First-principles data

Task: estimate the r2SCAN result for Be2MgO3 in Imm2.
Answer: volume 8 Å³ per atom

Task: estimate the HSE06 result for ZrNbO3N in P21/c.
Answer: volume 11 Å³ per atom

Q: What does r2SCAN+U+rVV10 give for Ni6TiO8 in Fm-3m?
A: The density is 6.03 g/cm³ and the energy above competing phases is 57 meV/atom.

Q: What does r2SCAN give for the (110) surface of Zr6InSb in Pm-3?
A: The surface energy is 1.6 J/m².

Task: estimate the r2SCAN+rVV10 result for InTlCs2Sb2 in C2/c.
Answer: calculated band gap 0.0 eV

Task: estimate the HSE06, on the structure from r2SCAN+U result for V3Nb6O11 in P-3m1.
Answer: electronic permittivity in HSE06 8.32

Task: estimate the r2SCAN+rVV10 result for Cu2BaSiTe4 in I-42m.
Answer: formation energy -0.5 eV per atom

Q: What does HSE06 give for KF in P63/mmc?
A: The highest vibration at Γ, without the longitudinal shift, in HSE06 is 306 cm⁻¹, the strength of the strongest infrared line in HSE06 is 191 km/mol per formula unit, the strength per volume of all the infrared lines in HSE06 is 7.55 km/mol per Å³, the share of the strongest infrared line in the strength of all, in HSE06 is 65 % and the frequency of the strongest infrared line in HSE06 is 174 cm⁻¹.
Experiment gives KF (Fm-3m) a highest zone-centre phonon of 185.8 cm⁻¹.

Q: What does r2SCAN give for Sc5Tl2O2 in P4/mmm?
A: The volume is 19 Å³ per atom.

Q: What does HSE06 give for VCuLi2S4 in P222?
A: The calculated least direct gap is 2.26 eV.

Task: estimate the r2SCAN result for LiAgTiO3 in C2/m (gap: HSE06, wavelength: 589, thickness: 500).
Answer: calculated Kane energy of the transition across the least direct gap 0.08 eV

Task: estimate the r2SCAN result for BiTlLiNa in P4/nmm.
Answer: density 7.22 g/cm³, energy above competing phases -6 meV/atom and cohesive energy 2.17 eV/atom

Task: estimate the r2SCAN result for Ga2CaO4(10-1) in P21/c.
Answer: surface energy 1.2 J/m²

Task: estimate the HSE06 result for Al2Fe2Mn2Si5 in P-4c2.
Answer: calculated band gap 0.7 eV

Q: What does r2SCAN+rVV10 give for SnCaLiCl5 in P1?
A: The volume is 28 Å³ per atom.

Task: estimate the PBEsol result for KHg2 in Imma.
Answer: resistivity at 300 K of a square wire 8 nm wide 58.2 μΩ cm